Formula & Symmetry & Case & Functional & Remark & Result & lab value \\
\hline
AlPO$_{4}$ & I$\bar{4}$ & +2.4% uniaxial deformation along [110], cell otherwise fixed & GLLB-SC & - & calculated band-gap energy 10.2 eV & unstrained AlPO4 (phase not stated): optical gap = 8.1 eV \\
Y$_{2}$Sc$_{3}$N$_{5}$ & C2/m & +3% equibiaxial strain in (100) & DFT (PBEsol) & - & volume 13 Å³ per atom & - \\
Sn2STe & R-3m & on the lattice of Pb2STe & DFT (LDA) & - & arithmetic mean of the Voigt and Reuss shear moduli 30.56 GPa; Young's modulus E in the Hill approximation 74.53 GPa; elastic stiffness constant C$_{11}$ 83.62 GPa; elastic stiffness constant C$_{12}$ 22.24 GPa; elastic stiffness constant C$_{13}$ 29.75 GPa; elastic stiffness constant C$_{33}$ 68.50 GPa & - \\
beta-Si$_{3}$N$_{4}$ & P6$_{3}$/m & uniaxial [0001] strain of -1% & DFT (PBEsol) & - & calculated lowest direct band-gap energy E$_{dir}$ 4.496 eV & unstrained Si3N4 (Fd-3m): band gap = 5.05 eV \\
ZnO & F-43m & +3% biaxial strain in the (111) plane & DFT (LDA) & - & calculated band-gap energy 0.5 eV & unstrained ZnO (zinc blende, F-43m): band gap = 3.27 eV \\
SnSb$_{2}$S$_{2}$Te$_{2}$ & - & two-dimensional crystal, +1% in-plane biaxial strain & DFT (PBE) & doubtful & electron affinity 4.8 eV & - \\
CoAg & P$\bar{6}$m2 & - & DFT (PBEsol) & - & volume 14 Å³ per atom & - \\
HfN & P6$_{3}$/mmc & - & DFT (PBE) & - & volume 12 Å³ per atom & HfN (Fm-3m): volume = 11.53 Å³/atom (diffraction) \\
La$_{2}$ScInO$_{6}$ & P2$_{1}$/c & [010]–[001] shear strain: +2.25% & PBE0 & - & calculated lowest direct band-gap energy E$_{dir}$ 5.753 eV & - \\
Y$_{3}$InS$_{3}$Se$_{3}$ & R3m & in the Bi$_{3}$InS$_{3}$Se$_{3}$ lattice & DFT (LDA) & - & calculated band-gap energy 1.2 eV & - \\
K3NaCr2O8 & P-3m1 & - & DFT (PBE) & - & volume 17 Å³ per atom & volume = 15.97 Å³/atom (diffraction) \\
W2Se3Te & - & sheet, -3% uniaxial strain in its plane, at right angles to a shortest lattice vector & DFT (PBEsol) & - & lattice parameter a 3.343 Å; b lattice parameter 5.573 Å; mean nearest-neighbour (NN) spacing 2.534 Å; distance between the outermost atomic planes 3.588 Å; shortest bond length from W to its first coordination sphere 2.500 Å; d$_{max}$ from W to its first coordination shell 2.703 Å & - \\
LaYO$_{3}$ & P3m1 & uniaxial [1$\bar{1}$00] strain of -1.2% & DFT (PBE) & - & strain energy 0.231 meV atom⁻¹; σ (uniaxial, tension positive) -0.465 GPa & - \\
TiHfSi & P6$_{3}$/mmc & -1.2% equibiaxial strain in (0001) & DFT (r2SCAN) & - & calculated band-gap energy 0.0 eV & - \\
bridgmanite (MgSiO$_{3}$) & Pnma & - & DFT (PBEsol) & - & enthalpy of formation -2.8 eV atom⁻¹ & formation enthalpy = -1445.1 kJ/mol (perovskite (orthorhombic), 298 K) \\
ZnTlGe & P6$_{3}$mc & - & PET-MAD-S 1.6 (machine-learned potential) & - & volume 25 Å³ per atom & - \\